formula & symmetry & system & functional & result & expt. \\
\hline
WTiNbVO$_8$ & Pm & - & PBE & net spin moment 0.19 μB/atom & - \\
SnSi3Ge4 & Amm2 & neutral Sn vacancy, 32-atom cell, from the pure elements & PET-MAD-S 1.6 (machine-learned potential) & energy of formation 2.28 eV & - \\
ordered PtSe$_{0.5}$Te$_{1.5}$ & Cm & - & MACE-MPA-0 (machine-learned potential) & volume 25.1 Å3/atom & - \\
Ge3Si2C3 & P3m1 & (11-20) surface, 4.9 Å film & PW91 & near-Fermi-level density of states (DOS, window half-width ≈ 0.2 eV) 0.261 states/eV per atom & - \\
ZnSnCTe & R3m & - & PET-MAD-S 1.6 (machine-learned potential) & volume 21.4 Å3/atom & - \\
ordered In$_{0.5}$Ga$_{0.5}$P$_{0.5}$As$_{0.5}$ & Cm & - & WC & formation enthalpy -0.25 eV/atom & - \\
C$_4$As$_3$PTe$_2$ & - & sheet & PBE & computed band gap 0.00 eV & - \\
In$_3$NPAs & P3m1 & $\mathrm{C_{P}}$ center, 1 of 4 replaced & LDA & ΔE$_{sub}$ 2.57 eV & - \\
2H-SnS2 & P-3m1 & sheet, 4 layers & PBE+D2 & electron affinity (EA) 5.22 eV & SnS2 (P-3m1): electron affinity = 4.24 eV \\
ordered W$_{0.5}$Mo$_{0.5}$N & P-3m1 & - & r2SCAN & near-Fermi-level density of states (DOS, window half-width ≈ 0.2 eV) 0.427 states/eV per atom; ⟨v$_F$⟩ 7.578 10⁵ m/s & - \\
zinc-blende ZnS & F-43m & (110) surface, 11.6 Å film & PBE & E$_{vac}$ − E$_{VBM}$ 6.08 eV & ionisation energy = 7.5 eV ((110) face, photoemission) \\
wurtzite CdS (10-10) & P6$_3$mc & 3.6 Å thick film & PBE & computed band gap 2.02 eV & bulk CdS (P63mc): band gap = 2.42 eV (bulk) \\
ScBC (11-20) & P6$_3$/mmc & 4.4 Å thick film & PBEsol & WF 3.42 eV & - \\
KSrCO$_3$F (11-20) & P-6m2 & 5.2 Å thick film & r2SCAN & average nearest-neighbor distance 1.826 Å; extent of the slab's atomic coordinates along the surface normal 4.589 Å; minimum distance between any two atoms 1.261 Å & - \\
stumpflite (PtSb) & - & (10-10) facet, 3.7 Å thick film & PBE & WF 5.03 eV & - \\
TaMoN2 & P-3m1 & - & SevenNet-l3i5 (machine-learned potential) & G$_{Hill}$ 78.76 GPa; VRH-averaged elastic modulus E 212.7 GPa; single-crystal elastic constant C11 378.6 GPa; single-crystal elastic constant C12 228.9 GPa; single-crystal elastic constant C13 111.7 GPa; single-crystal elastic constant C33 471.3 GPa & - \\